Calculated properties

GGA-PBE run on PtNiSi2 (space group Pmn2_1), (100) surface plane, 3.5 Å film finished: surface energy per unit area = 1.53 J m-2
GGA-PBEsol run on L11 NiCu (space group R-3m), (11-20) surface plane, 3.7 Å film finished: ⟨d_NN⟩ = 2.365 Å, film thickness t from the outermost nuclear positions = 2.422 Å, shortest interatomic distance = 2.247 Å
GGA-PBE run on FeAs4 (space group C2/c), (001) surface, 14.8 Å film (remark: doubtful) finished: calculated band gap E_g = 0.00 eV
PBE+D3(BJ) run on GeSi2N4 (space group Pm), point defect Ge_i[0], 42-atom cell, from the pure elements (remark: doubtful: it includes the strain energy of another functional's geometry) finished: ΔE_f = 4.92 eV
GGA-PBE run on zinc silicon nitride (ZnSiN2) (space group P3m1) finished: hole effective mass (harmonic mean over directions) = 0.580 m_0, Hill shear modulus = 91.52 GPa, Young's modulus E in the Hill approximation = 232.1 GPa, elastic stiffness constant C11 = 299.5 GPa, elastic stiffness constant C12 = 113.2 GPa
optB86b-vdW run on BaNCSCl (space group P2_1/m) (remark: doubtful: it includes the strain energy of another functional's geometry) finished: ΔH_f = -1.29 eV/atom
r²SCAN run on 2H-MoTe2 (space group P63/mmc), sheet, 2 layers (remark: doubtful) finished: hole effective mass (harmonic mean over directions) = 0.657 m_0
r²SCAN run on zinc-blende boron antimonide, (110) surface plane, 5.5 Å film finished: ⟨d_NN⟩ = 2.250 Å, film thickness t from the outermost nuclear positions = 4.168 Å, shortest interatomic distance = 2.232 Å
revPBE run on titanium monosilicide (TiSi) (space group Cmmm), (100) surface plane, 10.9 Å film finished: electron work function = 3.76 eV
GGA-PBE run on Ti2MnOs (space group Fm-3m) finished: net magnetization = 0.14 μB per atom
SevenNet-0 (machine-learned potential) run on CaCoAuAl9 (space group P-6m2), neutral Co-on-Al antisite (10-fold site), 24-atom cell, from the pure elements finished: ΔE_f = -0.36 eV
GGA-PBEsol run on ordered Al0.25In0.75P0.75As0.25 (space group Amm2) finished: calculated band gap E_g = 0.68 eV
HSE06@PBE run on wurtzite CdTe (space group P63mc), (10-10) surface, 4.0 Å film finished: calculated minimum direct energy gap = 2.479 eV [experiment: CdTe (wurtzite, P63mc): band gap = 1.53 eV (nanostructure, micro-photoluminescence)]
GGA-PBEsol run on CoAgSn2 (space group Pmn2_1), (100) surface plane, 5.8 Å film finished: ⟨d_NN⟩ = 2.509 Å, film thickness t from the outermost nuclear positions = 5.206 Å, shortest interatomic distance = 2.394 Å
SevenNet-0+D3(BJ) (machine-learned potential) run on SbI3Cl2F6 (space group P-1) (remark: doubtful: the cell and its end members may not have kept one structure) finished: formation energy referenced to the P-1 phases of SbI3Cl8 and SbI3F8 = 38.85 meV/atom
GGA-PBEsol run on AlScO3 (space group R32) finished: mean atomic volume = 10.1 Å³ per atom [experiment: AlScO3 (Pnma): volume = 9.30 Å³/atom (283 K, diffraction)]